Calculated properties

[PBEsol] CuYTe2 in P3m1, no. 156, +1.2% biaxial strain in the (10-10) plane: V/N = 27.4 Å³/atom
[PBEsol] ordered In0.5Al0.5N in P3m1, no. 156, +2.25% uniaxial strain along [1-100] (remark: doubtful): mean clamped-ion dielectric constant = 6.441, static refractive index n(0) averaged over directions = 2.538
[rev-vdW-DF2] CuPb3O4 in Fmm2: mass per unit volume = 8.103 g/cm3, mean nearest-neighbour distance = 2.099 Å, cell parameter a = 7.924 Å, length of lattice vector b = 7.933 Å, lattice parameter c = 9.769 Å, average of the 4 shortest interatomic distances from the Pb site = 2.347 Å
[PBEsol] Sn (tin) in Ia-3, no. 206: mass per unit volume = 6.269 g/cm3, mean nearest-neighbour distance = 2.853 Å, cell parameter a = 7.953 Å, shortest interatomic distance involving Sn = 2.853 Å [measured: Sn (white tin (tetragonal), I41/amd): density = 7.31 g/cm³]
[PBEsol] Ti4Si3Ge in Fmmm: D(E) averaged from about 0.2 eV below to about 0.2 eV above E_F = 0.582 states/eV per atom
[PET-MAD-S 1.6 (machine-learned potential)] ordered TaAs0.5P0.5 in Imm2, no. 44, -2.25% biaxial strain in the (001) plane: ΔE vs. the undeformed cell = 18.02 meV/atom, average in-plane stress (tensile positive) = -7.986 GPa
[PBEsol] 2H-gallium antimonide, +3.38% shear strain between [1-100] and [11-20]: mean nearest-neighbour distance = 2.632 Å, shortest center-to-vertex distance in the Sb coordination polyhedron = 2.632 Å, longest center-to-vertex distance in the Sb coordination polyhedron = 2.654 Å
[PBE] cubic mercury telluride in F-43m, no. 216: longitudinal sound speed in the polycrystalline material = 2.657 km s⁻¹, shear sound speed (polycrystalline) = 1.337 km s⁻¹, Debye temperature Θ_D from the average sound velocity = 134.3 K [measured: longitudinal speed of sound = 2.76 km/s (298 K), Debye temperature = 141 K (from elastic constants, from ultrasonic elastic constants)]
[LAK] SnHfO3 in Pm-3m: hole eff. mass (directional harmonic avg.) = 0.435 m_0
[r²SCAN] tetragonal barium tungstate: mass per unit volume = 6.323 g/cm3, mean nearest-neighbour distance = 1.952 Å, cell parameter a = 5.653 Å, lattice parameter c = 12.66 Å, average of the 8 shortest interatomic distances from the Ba site = 2.765 Å [measured: density = 6.4 g/cm³ (tetragonal), a = 5.614, c = 12.715 Å (tetragonal)]
[PBEsol] MnNbGe in P-62m, no. 189: cell parameter a = 6.443 Å, lattice parameter c = 3.533 Å, mass per unit volume = 8.648 g/cm3, mean nearest-neighbour distance = 2.481 Å [measured: a = 6.54, c = 3.631 Å (diffraction)]
[LAK] HfSiO4 in I-4m2, on the lattice of HfTiO4: theoretical lowest direct bandgap = 4.658 eV
[PBEsol] TaNbAs2 in Imm2, -1% biaxial strain in the (001) plane: V/N = 17.0 Å³/atom
[PBEsol] CdO in Fm-3m, +1.6% uniaxial strain along [110] (remark: without LO-TO splitting): highest Γ-point phonon frequency = 265 cm-1 [measured: unstrained CdO (rocksalt, Fm-3m): highest zone-centre phonon = 262 cm⁻¹ (infrared measurements)]
[PBEsol] TiSiCSn in Pmm2: D(E) averaged from about 0.2 eV below to about 0.2 eV above E_F = 0.701 states/eV per atom, average Fermi velocity = 2.559 10⁵ m/s, spin polarization around the Fermi energy = 6.19 %, maximum local spin moment = 0.702 μB
[WC] PTaO4 in Cmcm, no. 63 (remark: doubtful: it includes the strain energy of another functional's geometry): formation energy = -2.18 eV atom⁻¹